ordered PbS<sub>0.25</sub>Te<sub>0.75</sub> (#166) / DFT (r2SCAN) / volume 32.6 Å3/atom
Mg2 Se3 Te1 Zn2 (#160) / hybrid DFT (HSE06) / volume 26.2 Å3/atom
TaNbW<sub>2</sub>Mo<sub>8</sub> intermetallic (#2) / BEEF-vdW / volume 16.3 Å3/atom
1T-SnSe2 (P-3m1), +1.5% uniaxial strain along [11-20] / DFT (LDA) / volume 24.8 Å3/atom; vs experiment: unstrained SnSe2 (P-3m1): volume = 25.64 Å³/atom (diffraction)
La2 O2 P1 Sb1 Zn2 (#99), -1.5% [100] uniaxial strain / GAM / volume 20.5 Å3/atom
VP4 (C2/c), -2.4% biaxial strain in the (100) plane / PET-OMat-S (machine-learned potential) / volume 15.2 Å3/atom
CsCd2BO3BrCl (R3) / DFT (PBEsol) / volume 27.2 Å3/atom
Ti3As4 (Pnma) / DFT (PBEsol) / volume 17.7 Å3/atom
cobalt telluride CoTe (#194) / hybrid DFT (HSE06) / volume 17.1 Å3/atom
Fe1 P1 Te1 (#14) / LDA+U / volume 15.8 Å3/atom
2H-Ag / optB88-vdW / volume 17.7 Å3/atom; vs experiment: volume = 17.81 Å³/atom (diffraction)
magnesium zirconium nitride MgZr<sub>3</sub>N<sub>4</sub> (#139) / DFT (LDA) / volume 11.3 Å3/atom
Pt1 Se1 Te1 (#156) / DFT (LDA) (remark: doubtful: it relaxed to a cell whose proportions differ from the given one's by over 8%) / volume 21.4 Å3/atom
HP1-SiS<sub>2</sub>, at a pressure of 8 GPa / HSE06+D3 / volume 18.4 Å3/atom; vs experiment: SiS2 (I-42d) at ambient pressure: volume = 21.34 Å³/atom (diffraction)
YNaS2 (P2/m) / DFT (LDA) / volume 22.3 Å3/atom; vs experiment: YNaS2 (R-3m): volume = 22.49 Å³/atom (302 K, diffraction)
calcium lead selenide CaPbSe<sub>2</sub> (#65) / r2SCAN+SOC / volume 27.9 Å3/atom
Al4 N1 P3 (#38) / GFN1-xTB (tight binding) / volume 19.4 Å3/atom
barium zirconium oxide BaZrO<sub>3</sub> (#140), (001) in-plane biaxial strain of +3% / rigid-ion Morse (force field) / volume 15.5 Å3/atom; vs experiment: unstrained BaZrO3 (Pm-3m): volume = 14.73 Å³/atom (diffraction)
scandium indium aluminum oxide ScInAl<sub>2</sub>O<sub>6</sub> (#164), at a pressure of 4 GPa / DFT (r2SCAN) / volume 10.4 Å3/atom
Nb<sub>3</sub>Rh intermetallic (#225) / DFT (r2SCAN) / volume 16.7 Å3/atom; vs experiment: Nb3Rh (Pm-3n): volume = 16.73 Å³/atom (diffraction)
TaRh<sub>2</sub> intermetallic (#63), (010) in-plane biaxial strain of -2.4% / DFT (r2SCAN) / volume 14.7 Å3/atom
Cd4 Hg2 Se1 Te5 (#156) / DFT (r2SCAN) / volume 34.3 Å3/atom
TiMnRhSn (F-43m) / mBEEF / volume 14.5 Å3/atom
tungsten niobium silicide WNb<sub>2</sub>Si<sub>2</sub> (#127) / hybrid DFT (HSE06) / volume 15.1 Å3/atom
ZrWGe (P-62m) / DFT (PBEsol) / volume 17.0 Å3/atom
Se4O9 (R-3) / r2SCAN+D3(BJ)-ATM / volume 12.7 Å3/atom
ordered ZnS<sub>0.25</sub>Se<sub>0.75</sub> (#156) / hybrid DFT (HSE06) / volume 22.4 Å3/atom
magnesium thallium selenide MgTl<sub>2</sub>Se<sub>4</sub> (#166) / rVV10 / volume 29.5 Å3/atom
I2 K2 Na1 O1 Rb1 (#107) / DFT (LDA) / volume 31.0 Å3/atom
yttrium gallium scandium nitride YGa<sub>4</sub>ScN<sub>6</sub> (#156) / WC / volume 13.1 Å3/atom
NiCu<sub>2</sub> intermetallic (#164) / DFT (PBEsol) / volume 10.9 Å3/atom
Al1 C1 N1 Si1 (#156), (11-20) in-plane biaxial strain of +1.5% / DFT (LDA) / volume 10.4 Å3/atom